Calculated properties

At the PBEsol level, In3GaN3Sb (space group Pmm2) shows a density of states within about 0.2 eV of the Fermi level of 0.136 states/eV per atom.
In the lab, unstrained Sr5Al9 (R-3m) shows a volume of 25.47 Å³/atom (diffraction). At the PBE level, Sr<sub>5</sub>Al<sub>9</sub> (space group R-3m, no. 166) (under biaxial strain of +2% in the (0001) plane) shows a volume of 26.2 Å³ per atom.
At the HSE06@PBE level, NaLaZr<sub>2</sub>O<sub>6</sub> (space group P4/mmm, no. 123) shows a calculated band gap of 4.97 eV.
According to PBEsol, VIn3O6 (space group R3) has a calculated band gap of 0.00 eV.
As measured, CdS (P63mc) has a Poisson's ratio of 0.364 (isotropic average of measured elastic constants) and a Debye temperature of 215 K (from elastic constants, low-temperature limit, T = 0). As measured, CdS (hexagonal, point group 6mm, P63mc) has a transverse speed of sound of 1800 m/s, or 1.8 km/s (single crystal, shear mode). As measured, CdS (wurtzite, P63mc) has a longitudinal speed of sound of 4.24 km/s. At the PBE level, rock-salt cadmium sulfide shows a Poisson's ratio (Hill average) of 0.298, a longitudinal speed of sound in a polycrystal of 4.510 km/s, a transverse speed of sound in a polycrystal of 2.419 km/s and an elastic Debye temperature of 293.1 K.
At the r²SCAN level, LuNbO<sub>4</sub> (lutetium niobate) (space group P-4m2, no. 115) (pressurized to 7.5 GPa) shows a volume of 10.8 Å³ per atom.
At the HSE06 level, a 2D sheet of ZrSSe (remark: doubtful) shows an ionization potential of 6.33 eV.
At the SevenNet-l3i5 (machine-learned potential) level, MgCo<sub>3</sub>O<sub>4</sub> (space group Pm, no. 6) (remark: without LO-TO splitting) shows a highest zone-center phonon frequency of 482 cm⁻¹.